[HSE06] Co₅AlCu (space group I4mm), with the lattice vectors of Co₅NiCu: calculated E_gap = 0.00 eV
[PBEsol+DMFT] OsCoSn₄ (space group I422): calculated E_gap = 0.00 eV
[vdW-DF] Cu3Au-type PtCu₃, +2% (110) biaxial strain: calculated E_gap = 0.00 eV [lab value: unstrained PtCu3 (ordered L1_2, Pm-3m): band gap 0 eV (metallic, no gap)]
[r2SCAN] BaCrV₂O₈ (space group P3̄m1), with the lattice vectors of BaMoV₂O₈: calculated E_gap = 0.00 eV
[LDA] Li₆PO₅I (space group F4̄3m), +1% (001) biaxial strain: calculated E_gap = 5.17 eV
[M06-SX] Rb₂CuBr₇ (space group I4/mmm): calculated E_gap = 1.67 eV
[HSE06] LiTaO₂ (space group P6₃/mmc): calculated E_gap = 2.56 eV
[DD-RSH-CAM] MgTa₂O₆ (space group P4₂/mnm), uniaxial [110] strain of +3%, laterally clamped: calculated E_gap = 5.35 eV [lab value: MgTa2O6 (P42/mnm): optical gap 4.28 eV (at an unstated temperature, from the absorption edge in transmission, on a single crystal)]